CsCl-type CsAu (Pm-3m, no. 221)
functional: PBE
magnetic moment: 0.00 μB per atom

LaMn₃N (Pm-3m, no. 221)
functional: r2SCAN
density: 6.91 g cm⁻³
decomposition energy ΔE_d (compound minus competing phases): 602 meV per atom
cohesive energy per atom: 3.69 eV/atom
density of states at the Fermi energy: 0.21 per eV per atom

wolframite-type MnMoO₄
functional: r2SCAN+U
magnetic moment: 0.00 μB per atom

Ta₂Si (P4/nmm, no. 129)
functional: PBE
E_form: -0.38 eV/atom
experimental value: Ta2Si (I4/mcm): formation enthalpy = -127 kJ/mol, or -0.438 eV/atom (298 K)

Na₃BiV₂O₈ (P-3, no. 147)
functional: r2SCAN
density: 4.03 g cm⁻³
decomposition energy ΔE_d (compound minus competing phases): 58 meV per atom
cohesive energy per atom: 4.90 eV/atom

AgAsP₂S₆ (P2₁, no. 4)
functional: HSE06
computed band gap: 2.70 eV

TiAsSe (C2/m)
functional: r2SCAN+rVV10
density: 6.32 g cm⁻³
decomposition energy ΔE_d (compound minus competing phases): 22 meV per atom
cohesive energy per atom: 4.56 eV/atom
density of states at the Fermi energy: 0.04 per eV per atom

Sc2TiAlC4 (Immm)
functional: r2SCAN
G-modulus: 142 GPa
elastic modulus: 341 GPa

KN₃ (P3₁21, no. 152)
functional: PBE0
computed minimum direct energy gap: 6.89 eV
density: 1.92 g cm⁻³
experimental value: KN3 (I4/mcm): density = 2.038 g/cm³

CoTaO₄ (I4₁md, no. 109), NSP calculation
functional: r2SCAN+U
bulk modulus K: 245 GPa

chalcopyrite MnSiP₂
functional: r2SCAN
maximum altermagnetic spin splitting: 0.26 eV
mean altermagnetic band splitting: 0.042 eV
energy by which the lowest altermagnetic ordering is favored over its best non-AM competitor: 35.3 meV per magnetic atom

SrCaAuN (Cmcm, no. 63)
functional: r2SCAN
average volume per atom: 21.7 Å3/atom

LiAsF₄ (C2, no. 5)
functional: HSE06
computed minimum direct energy gap: 6.78 eV

Ba₂LuF₇ (P-1, no. 2)
functional: r2SCAN
magnetic moment: 0.00 μB per atom

Sr₂Pb(PO₄)₂ (R3m, no. 160)
functional: r2SCAN+rVV10
density: 5.68 g cm⁻³
cohesive energy per atom: 5.69 eV/atom

Cu2BeO3 (I-4m2)
functional: HSE06
computed minimum direct energy gap: 2.93 eV
density: 5.43 g cm⁻³

CsMgFeS3 (Cmcm)
functional: r2SCAN+rVV10
E_form: -1.22 eV/atom

α-PbO2-type SnO₂
functional: HSE06
computed band gap: 3.13 eV
experimental value: SnO2 (Pbcn): band gap = 3.74 eV (film, optical transmission)

LiPtCrO₄ (Imma, no. 74)
functional: r2SCAN
magnetic moment: 0.00 μB per atom

CrFeB (Ima2, no. 46)
functional: PBE
magnetic moment: 0.00 μB per atom

RbCdP (P63/mmc)
functional: HSEsol
magnetic moment: 0.00 μB per atom

Hf2IrGe (Amm2)
functional: r2SCAN
average volume per atom: 18.4 Å3/atom

RbAuTe (Pmma, no. 51)
functional: HSE06
computed minimum direct energy gap: 1.97 eV

K2PtS2 (Immm)
functional: G0W0 from r2SCAN
minimum direct gap from r²SCAN-based G₀W₀: 3.40 eV
energy difference between the lowest direct and fundamental quasiparticle gaps (G₀W₀, r²SCAN starting point): 0.63 eV